Computed values

compound	symmetry	case	experiment	functional	modulus of elasticity in shear [GPa]	modulus of elasticity in tension [GPa]
PbSnAs2	P3m1	-	-	r2SCAN	19	48
GdWB3	P21/m	-	-	PBE	154.1	370
Ni₂ZnB	P2₁/m, No. 11	-	-	r2SCAN	81	212
C₃N₄	I-42m, No. 121	-	-	PBE	345	790
Lu₃CdN	Pm-3m, No. 221	-	-	r2SCAN	79.6	189
NaB₃O₅	P2₁, No. 4	spin polarization neglected	-	r2SCAN+rVV10	30.9	82.3
GdB₆	Pm-3m, No. 221	-	Young's modulus = 209 GPa (polycrystal, 96.7% dense)	r2SCAN	102	258
cubic antiperovskite Ni₃CuN	-	-	-	r2SCAN	81	215
EuGa₂	Cmmm, No. 65	-	-	r2SCAN	38	91
ScCoSi	P6₃/mmc, No. 194	-	-	r2SCAN	81	198
Pd2BeSi	P21	-	-	r2SCAN	73	193
AuIn2SnP3	P3m1	-	-	r2SCAN+rVV10	22	58
La₃Ir₄Si₄	Immm, No. 71	-	-	PBE	58.1	153
Mn₆RuOs	R-3m, No. 166	-	-	r2SCAN	49	132
TlVO3	Pbcm	-	-	r2SCAN+rVV10	10	27
Li₂ThHg	Fm-3m, No. 225	-	-	r2SCAN	31	78